compound & symmetry & system & functional & volume [Å³/atom] & observed \\
\hline
infinite-layer CaCuO₂ & - & biaxially strained by +2% in the (100) plane & PBE & 12 & - \\
GaF3 & R-3c & - & PET-OMAD-S (machine-learned potential) & 12 & volume 11.77 Å³/atom (293 K, diffraction) \\